Calculated properties

When δ′-niobium nitride (at 12 GPa) is calculated with PET-MAD-S 1.6 (machine-learned potential), the volume is 10 Å³ per atom. Experiment gives NbN (P63/mmc) at ambient pressure a volume of 10.55 Å³/atom (diffraction).
We ran DFT (PBE) on L12 YIn3 (at 4 GPa) (remark: doubtful) and found that its mean Fermi velocity is 7.135 10⁵ m/s.
When trigonal La2O2Se (lanthanum oxyselenide) (#164) is calculated with DFT (PBEsol), the elastic constant C44 is 62.17 GPa, the highest zone-centre vibration of the computed cell is 447.3 cm⁻¹, the Poisson's ratio (Hill average) is 0.284, the longitudinal speed of sound in a polycrystal is 5.129 km/s, the transverse speed of sound in a polycrystal is 2.819 km/s and the elastic Debye temperature is 344.0 K.
We ran DFT (PBEsol) on beta-cristobalite silica (#122) (-1.5% biaxial strain in the (001) plane) and found that its elastic constant C33 is 88.52 GPa, its elastic constant C44 is 22.94 GPa, its energy relative to the unstrained cell is 0.991 meV/atom, its mean in-plane stress, positive in tension is -0.575 GPa, its Poisson's ratio (Hill average) is 0.076 and its longitudinal speed of sound in a polycrystal is 5.322 km/s. Experimentally, unstrained SiO2 (amorphous) has a Poisson's ratio of 0.17 (glass) and a longitudinal speed of sound of 5968 m/s (293 K, fused silica).
We ran DFT (PBEsol) on HfTi3Ni4Sn4 (P-43m) and found that its hole mass (harmonic mean over directions) is 0.841 m_e, its shear modulus (Hill average) is 75.81 GPa, its Young's modulus (Hill average) is 192.2 GPa, its highest zone-centre vibration of the computed cell is 261.3 cm⁻¹, its energy of mixing from HfNiSn and TiNiSn in the F-43m structure is 8.479 meV/atom and its Poisson's ratio (Hill average) is 0.268.
We ran DFT (PBEsol) on tetragonal Na2HgO2 (#139) (remark: without LO-TO splitting) and found that its top optical phonon is 622 cm⁻¹.
We ran DFT-LDA on GaSb (gallium antimonide) and found that its volume is 28 Å³ per atom.
When ZnTe (zinc telluride) (at 2 GPa) is calculated with PBEsol on HSE06 bands with spin–orbit coupling, the electron mobility at 300 K (mean over directions) is 1548 cm²/(V s) and the hole mobility at 300 K (mean over directions) is 201.9 cm²/(V s). In the lab, ZnTe (F-43m) shows a hole mobility of 0.01 m²/(V s) (300 K, p-type). In the lab, ZnTe (F-43m) at ambient pressure shows an electron mobility of 340 cm²/(V s) (298 K).